Computed values

Formula	Space group	System	Method	Remark	Result	experimental value
GaBN2	P-4m2	-	HSE06	doubtful: the cell and its end members may not have kept one structure	energy of mixing from GaN and BN in the F-43m structure 365.7 meV/atom	-
Sr2Hf3O8	No. 12	-	MACE-MPA-0 (machine-learned potential)	-	energy of formation -3.56 eV per atom	-
GdGa3O6	No. 12	-	r2SCAN	-	volume 12.5 Å³ per atom	-
Ba2BiSbO6	R-3	on the lattice of Sr2BiSbO6	HSE06	-	computed band gap 3.09 eV	-
ordered Ta0.5Nb0.5Au4	No. 65	-	HSE06	-	density of states within about 0.2 eV of the Fermi level 0.353 states/eV per atom	-
Ta2NbPt	Fm-3m	-	rev-vdW-DF2	-	density of states within about 0.2 eV of the Fermi level 0.992 states/eV per atom; mean Fermi velocity 3.468 10⁵ m/s	-
Sc2InYN4	No. 166	-	PBEsol	-	computed band gap 0.64 eV	-
CoPt3	No. 166	-	r2SCAN	-	density of states within about 0.2 eV of the Fermi level 0.949 states/eV per atom; mean Fermi velocity 4.556 10⁵ m/s; spin polarisation near the Fermi level -30.61 %; largest spin moment on one atom 2.203 μB	CoPt3 (Pm-3m): ordered moment = 1.64 μB (for Co, polarized neutron diffraction)
Cs2NaInBr3Cl3	No. 42	-	r2SCAN	-	highest zone-centre vibration of the computed cell 255.1 cm⁻¹	-
CsKNa2Se2	P4mm	-	PET-OMat-S (machine-learned potential)	-	shear modulus (Hill average) 8.68 GPa; Young's modulus (Hill average) 22.46 GPa; elastic constant C11 34.12 GPa; elastic constant C12 6.99 GPa; elastic constant C13 14.17 GPa; elastic constant C33 24.45 GPa	-
Ta2CdC	P63/mmc	-	PBEsol	-	bulk modulus 183 GPa	-
Mg2InBi	No. 123	-	optPBE-vdW	-	volume 25.8 Å³ per atom	-
CuIn3P2S2	P-4m2	-	r2SCAN	-	energy of formation -0.50 eV per atom	-
ordered In0.75Ga0.25S	No. 160	-	SG4	doubtful: it includes the strain energy of another functional's geometry	energy of formation -0.48 eV per atom	-
NbMoIr2Al4	No. 115	-	PBEsol	-	volume 15.0 Å³ per atom	-
LiNbRhTl	No. 216	-	PBEsol	-	energy of formation -0.19 eV per atom	-
B19 WIr	No. 51	+1.6% equibiaxial strain in (001)	r2SCAN+SOC	-	volume 15.2 Å³ per atom	unstrained WIr (Pmma): volume = 14.78 Å³/atom (diffraction)
LiBiS2	R-3m	+1.5% biaxial strain in the (0001) plane	PBEsol	without LO-TO splitting	top optical phonon 261 cm⁻¹	-
TiAu5	No. 65	at p = 5 GPa	CHGNet 0.3.0 (machine-learned potential)	-	volume 17.0 Å³ per atom	-
K2ZnGeO4	No. 82	-	r2SCAN	-	computed band gap 3.54 eV	-
pyrite-type magnesium fluoride	-	at p = 2 GPa	r2SCAN	-	lowest optical phonon at the zone centre (negative if imaginary) 126.4 cm⁻¹; mean lattice thermal conductivity at 300 K 11.27 W/(m K); mean lattice thermal conductivity at 300 K with a single isotope of each element 11.39 W/(m K)	MgF2 (P42/mnm) at ambient pressure: thermal conductivity = 14.7 W/(m K) (polycrystal, hot-pressed)
TaNbV2C2	P3m1	-	r2SCAN	-	resistivity at 300 K 25.7 μΩ cm	-
ordered NbS1.25Se0.75	No. 8	at the lattice parameters of Mo4S5Se3	MVS	-	density of states within about 0.4 eV of the Fermi level 0.657 states/eV per atom	-
LaAlCl6	Fm-3m	-	PBEsol+SOC	-	bulk modulus 42 GPa	-
fergusonite LuNbO4	C2/c	-	HSE06	-	computed band gap 5.22 eV	-
CaYIr2Ga	Imm2	+1.5% shear strain between [001] and [100]	HSE06	-	density of states within about 0.2 eV of the Fermi level 0.425 states/eV per atom; energy relative to the unstrained cell 0.655 meV/atom; shear stress 0.698 GPa	-
NbRu2	I4/mmm	-	RPA@r2SCAN	-	energy of formation -0.04 eV per atom	-
Cu4Si	I-42m	-	r2SCAN+D3(BJ)	-	volume 12.8 Å³ per atom	-
AgCuZnSiSe4	No. 82	-	PET-OMat-S (machine-learned potential)	without LO-TO splitting	top optical phonon 367 cm⁻¹	-
ordered GeS0.5Se0.5	No. 122	-	r2SCAN+rVV10	-	computed band gap 0.00 eV	GeS0.5Se0.5 (alloy, Pnma): band gap = 1.38 eV (polarised absorption and photoreflectance)
Pd8Zn	I4/mmm	-	HSE06	-	computed band gap 0.00 eV	-
Ni2In3	No. 164	uniaxial ε_[11-20] = +1.6%, ε_⊥ = 0	LDA	-	density of states within about 0.2 eV of the Fermi level 0.337 states/eV per atom; energy relative to the unstrained cell 2.551 meV/atom; uniaxial stress, positive in tension 2.778 GPa	-